Simulation summary

According to r2SCAN meta-GGA, CaLaNi$_{2}$ [Amm2, no. 38] has an enthalpy of formation of -0.17 eV atom⁻¹.
At the r2SCAN meta-GGA level, the (100) surface of calcium ferrite-type CaAl2O4 [Pnma] shows a surface formation energy of 1.45 J/m².
When Sr5(BO3)3Br (C2221) is measured, the volume is 14.71 Å³/atom (diffraction). At the PBE0 level, Sr5(BO3)3Br [C2221] shows an atomic volume of 15.0 Å^3/atom.
At the r2SCAN meta-GGA level, a (0 1 0)-oriented surface of Nb$_{4}$V$_{2}$Si$_{5}$ [Ibam, no. 72] shows a workfunction of 4.29 eV.